Crystal  Method  Calculated electronic band gap [eV]  experiment
vacancy-ordered double perovskite Rb₂TeBr₆  HSE06  2.42  optical gap 2.19 eV (optical)